compound, theory, volume [Å³ per atom], measured
NiAs-type CrTe, r2SCAN+rVV10, 23, volume = 21.31 Å³/atom (diffraction)